DFT results

| Crystal | Space group | Functional | Remark | Result | experimental value |
|---|---|---|---|---|---|
| tetragonal HfTaC2 | P4/nmm, #129 | r2SCAN+rVV10 | - | ρ 13.64 g/cm³; formation energy ΔE_cp relative to the most competing phases 33 meV atom⁻¹; atomization energy per atom 8.54 eV atom⁻¹; density of states at the Fermi energy 0.22 per eV per atom | Ta0.5Hf0.5C (alloy, rock salt, Fm-3m): density 13.6 g/cm³ (X-ray diffraction) |
| BeBrCl | Pmm2 | r2SCAN+rVV10 | - | ΔH_f -1.4 eV atom⁻¹ | - |
| orthorhombic YZn3C | Cmcm, #63 | DFT-r2SCAN | - | ΔH_f -0.1 eV atom⁻¹ | - |
| monoclinic Li3Cu2SbO6 | C2/m, #12 | DFT-r2SCAN | - | largest atom-resolved magnetic moment 0.66 μ_B; saturation magnetization 0.00 T; energy of the lowest non-ferromagnetic order relative to the ferromagnetic state -9 meV per magnetic atom | - |
| enstatite (magnesium metasilicate) | - | DFT-r2SCAN | without LO-TO splitting | highest optical phonon frequency at Γ 1150 cm-1 | highest zone-centre phonon 1152 cm⁻¹ (60 K, polarised infrared reflectance) |
| triclinic YBr3(ClO2)2 | P-1, #2 | r2SCAN+rVV10 | - | ΔH_f -0.8 eV atom⁻¹ | - |
| Ta2CrRu | Fm-3m | DFT-r2SCAN | - | magnetic moment 0.0 μ_B/atom | - |
| Na2PtP | Cmcm | DFT-PBEsol | - | ρ 5.67 g/cm³; density of states at the Fermi energy 0.62 per eV per atom | - |